Task: estimate the DFT (r2SCAN) result for Fe2Al3Si3 in P21/c.
Answer: formation energy from the elements -0.21 eV atom⁻¹

Q: What does DFT (r2SCAN) give for Au7Zn in Fm-3m, No. 225?
A: The formation energy from the elements is -0.05 eV atom⁻¹.

Q: What does DFT (r2SCAN) give for La4Cu3Si in Pmm2, No. 25?
A: The formation energy from the elements is -0.30 eV atom⁻¹.

Q: What does vdW-DF3-opt2 give for Nb2PdTe6 in C2/m, No. 12?
A: The formation energy from the elements is -0.39 eV atom⁻¹.

Q: What does r²SCAN+rVV10 give for γ-titanium aluminide in P4/mmm, No. 123 (spin polarization neglected)?
A: The formation energy from the elements is -0.44 eV atom⁻¹.
As measured, TiAl (P4/mmm) has a formation enthalpy of -72.7 kJ/mol.

Q: What does DFT (r2SCAN) give for HfGa2 in I41/amd, No. 141?
A: The formation energy from the elements is -0.51 eV atom⁻¹.

Q: What does DFT (r2SCAN) give for silver tellurate (Ag2TeO4) in C2/c, No. 15?
A: The formation energy from the elements is -0.68 eV atom⁻¹.

Task: estimate the DFT (r2SCAN) result for Tb5Au2Bi in I4/mcm, No. 140.
Answer: formation energy from the elements -0.82 eV atom⁻¹

Task: estimate the r²SCAN+rVV10 result for Y6Al2N in Fm-3m.
Answer: formation energy from the elements -0.64 eV atom⁻¹

Q: What does r²SCAN+rVV10 give for strontium gallium tantalate (Sr2GaTaO6) in I4/m, No. 87?
A: The formation energy from the elements is -3.12 eV atom⁻¹.

Task: estimate the r²SCAN+rVV10 result for TlTeS in P21/c, No. 14.
Answer: formation energy from the elements -0.16 eV atom⁻¹

Q: What does DFT (r2SCAN) give for Ti3ZnO in Cmcm, No. 63?
A: The formation energy from the elements is -1.30 eV atom⁻¹.

Task: estimate the DFT (r2SCAN) result for V3Zn in Cmmm, No. 65.
Answer: formation energy from the elements -0.04 eV atom⁻¹

Task: estimate the hybrid DFT (HSE06) result for Mn2Sc2O7 in Fd-3m, No. 227.
Answer: formation energy from the elements -2.61 eV atom⁻¹

Q: What does r²SCAN+rVV10 give for cubic zirconium nitride (spin polarization neglected)?
A: The formation energy from the elements is -2.02 eV atom⁻¹.
Measurements on ZrN (B1, Fm-3m) find a formation enthalpy of -365.5 kJ/mol.

Task: estimate the HSE06+D3 result for Bi2GeTe4 in R3m, No. 160.
Answer: formation energy from the elements -0.19 eV atom⁻¹
In experiments on Bi2GeTe4 (R-3m), the formation enthalpy is -114 kJ/mol.

Task: estimate the hybrid DFT (HSE06) result for AgCdGaSe3 in I-42d.
Answer: formation energy from the elements -0.63 eV atom⁻¹

Task: estimate the r²SCAN+rVV10 result for Rb2SbBr5 in I4mm, No. 107.
Answer: formation energy from the elements -1.35 eV atom⁻¹

Q: What does DFT (r2SCAN) give for calcium hexafluoroplatinate (CaPtF6) in R-3, No. 148?
A: The formation energy from the elements is -2.59 eV atom⁻¹.

Q: What does r²SCAN+rVV10 give for CeAgAs2 in P4/nmm, No. 129?
A: The formation energy from the elements is -0.91 eV atom⁻¹.

Task: estimate the DFT (r2SCAN) result for Mo6Co7 in R-3m.
Answer: formation energy from the elements 0.08 eV atom⁻¹

Task: estimate the DFT (r2SCAN) result for CaSn3O4 in P-62c, No. 190.
Answer: formation energy from the elements -1.76 eV atom⁻¹

Q: What does DFT (r2SCAN) give for SrNi3B in P6/mmm, No. 191?
A: The formation energy from the elements is -0.06 eV atom⁻¹.

Task: estimate the r²SCAN+rVV10 result for PbSn4Te5 in I4/mmm.
Answer: formation energy from the elements -0.33 eV atom⁻¹